compound & space group & case & functional & remark & result & lab value \\
\hline
SnSSe & - & isolated sheet, under an in-plane biaxial strain of +3% & RPBE+D3+SOC & doubtful & EA 5.31 eV & - \\
WSSe & - & isolated sheet, under an in-plane biaxial strain of +0.8% & PET-MAD-S 1.6 (machine-learned potential) & - & lowest zone-center optical phonon frequency (negative if imaginary) 187.4 cm⁻¹ & - \\
Ga2InN3 & I-4m2 & under uniaxial strain of -2% in the [001] direction & GFN1-xTB (tight binding) & - & energy relative to the unstrained structure 1.397 meV per atom; uniaxial stress (+ tensile, − compressive) -1.561 GPa & - \\
MoVC2 & Pmma & +1.5% biaxial strain in the (010) plane & DFT-r2SCAN & - & D(E) averaged from about 0.2 eV below to about 0.2 eV above E_F 0.599 states/eV per atom & - \\
IrTi3Si4 & Pm & biaxially strained by +1% in the (001) plane & DFT-PBEsol & - & D(E) averaged from about 0.2 eV below to about 0.2 eV above E_F 0.552 states/eV per atom; energy relative to the unstrained structure 2.027 meV per atom; mean in-plane stress σ_∥ (positive = tensile) 2.444 GPa & - \\
Al3NiPtMo & Amm2 & - & PET-OMat-S (machine-learned potential) & without LO-TO splitting & ω_max(Γ) 377 cm⁻¹ & - \\
ordered In0.5Al0.5Sb & R3m & strained +2.25% in shear between [11-20] and [0001] & DFT-PBE & - & energy relative to the unstrained structure 1.108 meV per atom; stress in shear 0.471 GPa & - \\
stannite-type SnZnAg2S4 & - & - & HSE06@PBE & - & theoretical smallest direct gap 1.214 eV & - \\
ZnK2C2O6 & R-3m & - & LDA+U & doubtful & reciprocal of the direction-averaged inverse hole effective mass 1.526 mₑ & - \\
In2CuTe4 & I-4 & biaxially strained by -1% in the (100) plane & DFT-PBE & - & theoretical energy gap 0.00 eV & - \\
Co5La & Cccm & under uniaxial strain of -1.2% in the [010] direction & CHGNet 0.3.0 (machine-learned potential) & - & energy relative to the unstrained structure 0.660 meV per atom; uniaxial stress (+ tensile, − compressive) -1.168 GPa & - \\
H & Cmce & - & rev-vdW-DF2 & - & density ρ 0.141 g/cm3; average distance from each atom to its closest neighbor 0.751 Å; shortest H–X distance (X any atom) 0.751 Å & H2 (hcp, P63/mmc): density 0.088 g/cm³ (4 K) \\
AgLiB2C2 & P-3m1 & - & DFT-PBEsol & - & density ρ 5.130 g/cm3; average distance from each atom to its closest neighbor 1.903 Å; a-axis length 2.773 Å; lattice constant c 7.799 Å; mean Ag-site bond distance (CN = 18) 2.724 Å & - \\
AlScO3 & R-3 & - & WC & - & ΔE_f -3.41 eV atom⁻¹ & - \\
ZnCuO2 & F-43m & - & DFT-PBE & - & V/N 12.0 Å³/atom & - \\
GeSb2Se2Te2 & I-4m2 & - & MACE-MPA-0 (machine-learned potential) & - & V/N 28.8 Å³/atom & - \\
VTaO5 & P2_1/m & biaxially strained by +1% in the (100) plane & DFT-PBE & - & V/N 13.4 Å³/atom & unstrained VTaO5 (Pnma): volume 16.19 Å³/atom (diffraction) \\
ordered Mg0.2Cd0.8S & I-4 & - & DFT-r2SCAN & - & theoretical energy gap 1.99 eV & - \\
LiS & P-62m & - & PET-OMat-S (machine-learned potential) & - & V/N 16.8 Å³/atom & - \\
NbTi3O8 & C2/m & -3% biaxial strain in the (001) plane, other dimensions held & PET-OMat-S (machine-learned potential) & - & energy relative to the unstrained structure 31.54 meV per atom; mean in-plane stress σ_∥ (positive = tensile) -15.22 GPa & - \\
Ta3Ti2HfN6 & Pmm2 & - & AM05 & - & D(E) averaged from about 0.4 eV below to about 0.4 eV above E_F 0.416 states/eV per atom & - \\
hexagonal ZnTe & P6_3mc & - & DFT (LDA) & - & incompressibility 55 GPa & ZnTe (cubic ZnS type, F-43m): bulk modulus 51 GPa (mean cation polyhedral modulus, equals crystal's by symmetry) \\
In3P2Sb & C222_1 & - & HSE06+D3(BJ) & doubtful: it includes the strain energy of another functional's geometry & relative energy E_rel (reference: I-4m2 ordering) -12.45 meV per atom & - \\
hcp Pd & - & (10-10)-plane biaxial strain: +2%, cell clamped out of plane & DFT-PBE & doubtful & mean magnitude of the group velocity on the Fermi surface 2.317 10⁵ m/s & - \\